LiF [Fm-3m], +1% uniaxial strain along [001]
functional: DFT (r2SCAN)
volume: 7.9 Å³/atom
observed: unstrained LiF (Fm-3m): volume = 8.17 Å³/atom (diffraction)

AlB2-type HfB2
functional: DFT (PBEsol)
volume: 9.8 Å³/atom
observed: volume = 9.90 Å³/atom (diffraction)

GaAl2P3 [I-4m2]
functional: PET-MAD-S 1.6 (machine-learned potential)
volume: 20.4 Å³/atom

Au1 Li3 [Fm-3m, No. 225], uniaxially strained by +3% along [001]
functional: DFT (PBE)
volume: 15.5 Å³/atom
observed: unstrained Au1 Li3 (Fm-3m): volume = 15.64 Å³/atom (diffraction)

zinc-blende AlSb
functional: PET-OMAD-S (machine-learned potential)
volume: 29.2 Å³/atom
observed: volume = 28.86 Å³/atom (diffraction)

wurtzite BP [P63mc]
functional: DFT (PBE)
volume: 11.7 Å³/atom
observed: BP (F-43m): volume = 11.68 Å³/atom (diffraction)

As1 Lu1 O3 [R-3c, No. 167]
functional: DFT (PBEsol)
volume: 13.6 Å³/atom

Ag1 Al2 Cu1 [R3m, No. 160]
functional: DFT (LDA)
volume: 14.5 Å³/atom

As1 Nb1 Si1 [P4/nmm, No. 129]
functional: DFT (PBEsol)
volume: 15.8 Å³/atom
observed: volume = 16.04 Å³/atom (diffraction)

Ni1 Sb1 Y1 [F-43m, No. 216], at a pressure of 4.5 GPa
functional: DFT (PBEsol)
volume: 19.7 Å³/atom
observed: Ni1 Sb1 Y1 (F-43m) at ambient pressure: volume = 20.96 Å³/atom (diffraction)

Ti [Fm-3m]
functional: PET-OMAD-S (machine-learned potential)
volume: 16.7 Å³/atom
observed: Ti (P63/mmc): volume = 17.66 Å³/atom (diffraction)

C1 Hf2 N2 W1 [P3m1, No. 156]
functional: PET-MAD-S 1.6 (machine-learned potential)
volume: 11.4 Å³/atom

antifluorite Na2Se [Fm-3m], +0.5% biaxial strain in the (111) plane
functional: PET-OMAD-S (machine-learned potential)
volume: 26.2 Å³/atom
observed: unstrained Na2Se (Fm-3m): volume = 26.31 Å³/atom (diffraction)

oldhamite (CaS), at a pressure of 1 GPa
functional: DFT (PBEsol)
volume: 22.1 Å³/atom
observed: CaS (Fm-3m) at ambient pressure: volume = 23.03 Å³/atom (diffraction)

cubic K3Bi, at a pressure of 1 GPa
functional: MACE-MPA-0 (machine-learned potential)
volume: 37.4 Å³/atom
observed: K3Bi (P63/mmc) at ambient pressure: volume = 45.17 Å³/atom (diffraction)

Au1 Pd1 Sb1 Sn1 [P3m1, No. 156]
functional: PET-MAD-S 1.6 (machine-learned potential)
volume: 21.9 Å³/atom

La2AsP [P4/mmm]
functional: DFT (PBEsol)
volume: 27.6 Å³/atom

As1 B2 N1 [P-4m2, No. 115]
functional: PET-OMat-S (machine-learned potential)
volume: 9.7 Å³/atom

rock-salt CsF [Fm-3m, No. 225], at a pressure of 1 GPa
functional: PET-OMAD-S (machine-learned potential)
volume: 25.3 Å³/atom
observed: CsF (Fm-3m) at ambient pressure: volume = 27.11 Å³/atom (diffraction)

Au2 Pd1 Sn1 [P-6m2, No. 187]
functional: DFT (PBEsol)
volume: 20.3 Å³/atom

fluorite-type PbF2
functional: r²SCAN+rVV10
volume: 17.1 Å³/atom
observed: volume = 18.02 Å³/atom (diffraction)

ordered In0.5Al0.5N [R3m, No. 160], -1.5% isotropic strain within the (0001) plane
functional: PET-OMAD-S+D3(BJ) (machine-learned potential)
volume: 12.4 Å³/atom

rhombohedral Sb [R-3m], -1% biaxial strain in the (0001) plane
functional: DFT (PBEsol)
volume: 29.6 Å³/atom
observed: unstrained Sb (R-3m): volume = 30.21 Å³/atom (299 K, diffraction)

β-CoAl, +2.25% isotropic strain within the (111) plane
functional: BLYP
volume: 12.3 Å³/atom

C3 Hf1 Ti2 [P-3m1, No. 164]
functional: SevenNet-0 (machine-learned potential)
volume: 11.1 Å³/atom

Au2 In1 Sb1 [P-6m2, No. 187]
functional: DFT (PBEsol)
volume: 22.4 Å³/atom

RuO2 [P42/mnm], +1% uniaxial strain along [001]
functional: DFT (r2SCAN)
volume: 10.4 Å³/atom
observed: unstrained RuO2 (P42/mnm): volume = 10.46 Å³/atom (diffraction)

Ga3 Rh1 [Pm-3m, No. 221]
functional: PET-OMAD-S (machine-learned potential)
volume: 14.6 Å³/atom
observed: Ga3 Rh1 (Cmc21): volume = 15.56 Å³/atom (diffraction)

CuAu-type In0.5Ga0.5P
functional: DFT (PBEsol)
volume: 22.6 Å³/atom

alpha-GeTe [R3m, No. 160], -1.2% isotropic strain within the (0001) plane
functional: DFT (PBE)
volume: 27.5 Å³/atom
observed: unstrained GeTe (Fm-3m): volume = 27.27 Å³/atom (diffraction)

Na1 Sb1 Zn1 [P4/nmm, No. 129], at a pressure of 3 GPa
functional: PET-MAD-S 1.6 (machine-learned potential)
volume: 22.2 Å³/atom
observed: Na1 Sb1 Zn1 (P4/nmm) at ambient pressure: volume = 24.61 Å³/atom (diffraction)

Be1 S2 Sn1 [P3m1, No. 156]
functional: DFT (PBEsol)
volume: 21.6 Å³/atom